| Compound | Space group | Case | Functional | Result | experimental value |
|---|---|---|---|---|---|
| tetragonal BaPt2S3 | P4_12_12 | face: (0 0 1) | a search for surface states (r²SCAN) | calculated total extent of surface states into the band gap 1.25 eV | - |
| trigonal Mg2In2Te5 | P-3m1 | - | HSE06 hybrid DFT | calculated minimum direct band gap 1.15 eV; calculated energy gap including spin-orbit interaction 0.88 eV | - |
| GdFeO3-type YVO3 | - | - | r²SCAN+U+rVV10 | site magnetic moment (max.) 1.52 μB | ordered moment = 1.72 μB (low-temperature perovskite phase (below 75 K), single crystal, for V, neutron diffraction magnetic refinement) |
| rhombohedral calcium triflate (CaC2S2O6F6) | R-3 | - | r²SCAN+U, scaled to measurement | Mn²⁺ luminescence energy from r2SCAN+U 2.05 eV | - |
| double perovskite NaLa2RuO6 | - | species: H2 | r2SCAN meta-GGA | energy released on H2 uptake 1.43 eV per molecule; gravimetric H2 uptake in the first step 1.01 % | - |
| LuVO3 | Pnma | - | r²SCAN+U | relative volume change on filling with lithium 14.7 %; average Li intercalation voltage 0.06 V; decomposition energy after filling with lithium (negative if stable) 202 meV atom⁻¹; moles of Li atoms taken up per mole of host formula units 1; mean lithium binding energy at interstitial sites 0.06 eV | - |
| orthorhombic K2SrCdSb2 | Pmc2_1 | - | r²SCAN+rVV10 | total magnetic moment per atom 0.00 μB/atom | - |
| monoclinic Ag(C4H6N2S)(NO3) | P2_1/c | - | derived from HSE06, and from the study of self-trapping (r²SCAN+rVV10, with the carrier's self-interaction removed), with any spin-orbit correction | calculated bandgap with any SOC correction, minus the depth of the hole polaron level 2.28 eV | - |
| orthorhombic BaBiO(BO3) | Pna2_1 | - | r2SCAN meta-GGA | stabilization energy due to electron self-trapping 1.32 eV; electron polaron level depth (E_CBM − ε_pol) 3.24 eV | - |
| hexagonal Ti3SiN2 | P6_3/mmc | (10-10)-oriented surface | r2SCAN meta-GGA | surface energy 1.63 J m-2 | - |
| Lu6N5 | C2/m | (010) surface | r2SCAN meta-GGA | surface energy 1.77 J m-2 | - |
| CdSnSbP | Cc | - | HSE06+D3 | calculated minimum direct band gap 0.79 eV; calculated energy gap including spin-orbit interaction 0.71 eV; calculated density 5.61 g/cm³; E_compound − E_competing phases 29 meV atom⁻¹ | - |
| triclinic Sr12Co5SnSi12O42 | P1 | - | r²SCAN+U | heat of formation -3.01 eV per atom | - |
| tetragonal Nb5V2 | I4/mmm | - | DFT (PBEsol) | volume 16.2 Å^3/atom | - |
| monoclinic ordered Ga0.75Al0.25N | Cm | - | r2SCAN meta-GGA | heat of formation -0.89 eV per atom | - |
| Cs4KLiGa2F12 | R-3m | - | r²SCAN+rVV10 | depth of the hole polaron level 4.26 eV; self-trapping energy of the hole polaron 1.70 eV | - |